Benchmark for carlinite (Tl2S)

Lattice constant a
- calculated, rev-vdW-DF2: 12.39 Å
- calculated, vdW-DF3-opt2: 12.34 Å
- calculated, DFT-PBEsol: 12.14 Å
- calculated, r2SCAN+rVV10: 12.19 Å
- calculated, DFT-r2SCAN: 12.35 Å
- calculated, DFT (LDA): 11.92 Å
- calculated, OFR2: 12.21 Å
- calculated, DFT-PBE: 12.63 Å
- calculated, revPBE+D3: 12.3 Å
- calculated, MS2: 12.22 Å
- calculated, HSEsol: 12.09 Å
- calculated, PBE+D3: 12.32 Å
- calculated, rVV10: 12.58 Å
- calculated, SCAN: 12.34 Å
- measured: 12.2 Å (distorted anti-CdI2 type, synthetic)
- measured: 12.12 Å (carlinite)
- measured: 12.15 Å (diffraction)

Density
- calculated, r2SCAN+rVV10: 8.46 g/cm³
- measured: 8.39 g/cm³ (carlinite)

Lattice constant c
- calculated, r2SCANh: 19 Å
- calculated, r2SCAN-L: 19.12 Å
- calculated, revPBE+D3: 18 Å
- calculated, DFT-PBE: 19.32 Å
- calculated, r2SCAN+rVV10: 18.18 Å
- calculated, DFT-r2SCAN: 18.78 Å
- calculated, DFT (LDA): 17.48 Å
- calculated, DFT-PBEsol: 17.95 Å
- calculated, MS2: 18.01 Å
- calculated, optB88-vdW: 18.32 Å
- calculated, r2SCAN0: 19.3 Å
- calculated, revTPSS: 18.13 Å
- calculated, AM05: 18.59 Å
- calculated, PBE+D3: 18.08 Å
- measured: 18.175 Å (X-ray diffraction)

Volume
- calculated, PBE+D3: 29.35 Å³/atom
- calculated, HSEsol: 28.66 Å³/atom
- calculated, r2SCAN0: 31 Å³/atom
- calculated, DFT-HSE06: 32.19 Å³/atom
- calculated, optB88-vdW: 30.63 Å³/atom
- calculated, DFT-PBEsol: 28.27 Å³/atom
- calculated, DFT-PBE: 32.88 Å³/atom
- calculated, r2SCAN+D4: 29.61 Å³/atom
- calculated, r2SCANh: 30.74 Å³/atom
- calculated, DFT-r2SCAN: 30.61 Å³/atom
- calculated, PBE0: 32.06 Å³/atom
- calculated, DFT (LDA): 26.57 Å³/atom
- calculated, OFR2: 28.91 Å³/atom
- calculated, revPBE: 52.95 Å³/atom
- measured: 28.71 Å³/atom (diffraction)
- measured: 28.91 Å³/atom (diffraction)

Band gap
- calculated, DFT-HSE06: 1.20 eV
- calculated, DFT-PBEsol: 0.79 eV
- calculated, PBE0: 1.82 eV
- calculated, revTPSS: 1.05 eV
- calculated, HSE06, corrected for spin-orbit coupling: 1.09 eV
- calculated, r2SCANh, on the r2SCAN+rVV10 structure: 1.56 eV
- calculated, TASK, on the r2SCAN+rVV10 structure: 1.85 eV
- calculated, DFT-r2SCAN: 1.07 eV
- calculated, DFT (LDA): 0.72 eV
- calculated, HISS, on the r2SCAN+rVV10 structure: 1.44 eV
- calculated, AM05: 0.78 eV
- calculated, SCAN: 1.02 eV
- calculated, G₀W₀@r2SCAN, on the r2SCAN+rVV10 structure: 1.58 eV
- calculated, DFT-PBE: 0.63 eV
- measured: 1.12 eV (anti-CdI2-type superstructure, optical absorption)